Calculated properties

Formula	Space group	System	expt.	Method	Remark	Result
rutile O2Sn	-	v_O^{0}, +3% biaxial strain in the (001) plane, 24-atom supercell	undoped O2Sn (rutile, P42/mnm): band gap 3.7 eV	DFT-PBE	-	calculated widest gap near the Fermi level 1.212 eV; calculated gap between filled and empty levels 1.212 eV
CdNiO2	P3m1, No. 156	(11-20) facet, 6.5 Å thick film	-	DFT (LDA)	-	mean distance to the nearest neighbour 1.897 Å; distance between the film's outermost nuclei 5.374 Å; shortest distance between two atoms 1.779 Å
InGaAl4N6	Pm	-	-	DFT-PBE	-	mean distance from Ga to its 4 nearest neighbours 1.982 Å; mean distance from In to its 4 nearest neighbours 2.122 Å
thenardite (Na2O4S)	Fddd, No. 70	(001) facet, 15.6 Å thick film	-	DFT (LDA)	-	ionization energy 7.13 eV
tetragonal Cu2S	-	(001) facet, 7.8 Å thick film	Cu2S (phase not stated): electron affinity 4.4 eV	hybrid DFT (HSE06)	-	electron affinity 3.30 eV
InGaAl2Sb4	I-42m	neutral Ga-on-Al antisite, 32-atom cell, from the pure elements	-	SCAN	doubtful: it includes the strain energy of another functional's geometry	formation energy 0.16 eV
Ta3Fe	Fm-3m	-	-	DFT-PBE	-	density 15.37 g/cm³; mean distance to the nearest neighbour 2.759 Å; lattice constant a 6.372 Å; mean distance from Ta to its 8 nearest neighbours 2.759 Å; mean distance from Fe to its 8 nearest neighbours 2.759 Å
CuLiO	I4/mmm, No. 139	Cd_Li, 1/12 substitution	-	DFT-PBE	-	lattice constant a 8.554 Å; lattice constant c 3.904 Å; mean distance from the doped site to its 4 nearest neighbours 2.725 Å; change in volume per atom 1.813 %
MnP	-	(100) surface slab, thickness t ≈ 8 Å	-	DFT-PBEsol	-	magnetic moment 0.82 μB per atom
ordered SnS1.4Se0.6	Cm, No. 8	-	-	PBE+D3(BJ)	-	formation energy -0.48 eV per atom
Ga2KZn2	P4/nmm, No. 129	(100) facet, 4.4 Å thick film	-	SevenNet-l3i5 (machine-learned potential)	-	surface energy 0.33 J/m²
ordered InSe0.5S0.5	R3m, No. 160	v_Se^{0}, 28-atom supercell, elemental reference states	-	PBE+D3(BJ)	-	formation energy 1.93 eV
rock-salt ClLi	-	Li_i^{0}, 54-atom host supercell	undoped ClLi (Fm-3m): band gap 9.4 eV	DFT-PBE	-	calculated widest gap near the Fermi level 6.224 eV; calculated gap between filled and empty levels 0.000 eV
Sr2H3I	P-3m1	neutral H vacancy (12-fold site), 24-atom cell, from the pure elements	-	DFT-PBE	-	formation energy 0.90 eV
AlMoRu2	Fm-3m, No. 225	Ga_Al, 1/8 substitution	-	MACE-MPA-0 (machine-learned potential)	-	substitution energy 0.78 eV
M'-type O4TaY	-	(010) facet, 16.3 Å thick film	bulk O4TaY (C2/c): band gap 5.0 eV (transmittance)	HSE06@PBE	-	calculated smallest direct gap 6.177 eV